KCN₆O₂ (space group P-1, #2) | GGA-PBEsol | volume 13.2 Å³/atom
InGa5Sb3BiAs2 (space group Pm) | GGA-PBEsol | volume 27.9 Å³/atom
PtSn₂Ti₆ (space group P-62m, #189) | GGA-PBEsol | volume 17.7 Å³/atom
La2GaAl2Ge (space group P-6m2) | r²SCAN | volume 24.1 Å³/atom
Ca₂SiTe₃Se (space group Amm2, #38) | PET-OMat-S (machine-learned potential) | volume 33.1 Å³/atom
Ag₃Pt₂Pd₃ (space group Amm2, #38) | GGA-PBEsol | volume 15.3 Å³/atom
Ni₃Fe₃Mn₂ (space group P4mm, #99) | MEAM (force field) | volume 11.7 Å³/atom
PbPd₂Sc₂ (space group P4/mbm, #127) | HSE | volume 19.5 Å³/atom
Co5NiCu (space group R3m) | r²SCAN | volume 10.9 Å³/atom
wurtzite-stannite ZnAg₂GeS₄ | HSE | volume 21.8 Å³/atom
Zn₅Pd₂Mg (space group C2/m, #12) | HSE | volume 15.4 Å³/atom
A15 PtV₃ (space group Pm-3n, #223) | GGA-PBEsol | volume 13.5 Å³/atom [observed: volume = 13.89 Å³/atom (diffraction)]
Ba₁₀As₃P₃ (space group Amm2, #38) | r²SCAN | volume 36.9 Å³/atom
Cs2CaCl2I2 (space group I4/mmm) | HSE | volume 42.0 Å³/atom
Ru₄TiSi₂Ge (space group Pmmm, #47) | LDA | volume 12.8 Å³/atom
SnHf₂Ca₃N₆ (space group C2/m, #12) | MS0 | volume 13.1 Å³/atom
AgAu₄Pt (space group Cmc2₁, #36) | GGA-PBEsol | volume 16.6 Å³/atom
Mg3LuSc2N3O3 (space group C2/m) | LDA | volume 10.6 Å³/atom
NaCuBrI (space group P3m1) | PET-OMAD-S (machine-learned potential) | volume 30.1 Å³/atom
Al₃Ga₂PdLi₃ (space group P-62m, #189) | r²SCAN+rVV10 | volume 15.2 Å³/atom
CdHgZn6Te7Se (space group Cm) | GGA-PBEsol | volume 28.8 Å³/atom
Pd₄Nb₄SiGe₃ (space group Pm, #6) | PET-OMat-S (machine-learned potential) | volume 16.0 Å³/atom
Al₄IrFe₃ (space group P4/mmm, #123) | GGA-PBEsol | volume 12.0 Å³/atom
YNpSb2 (space group P4/mmm) | GGA-PBEsol | volume 28.5 Å³/atom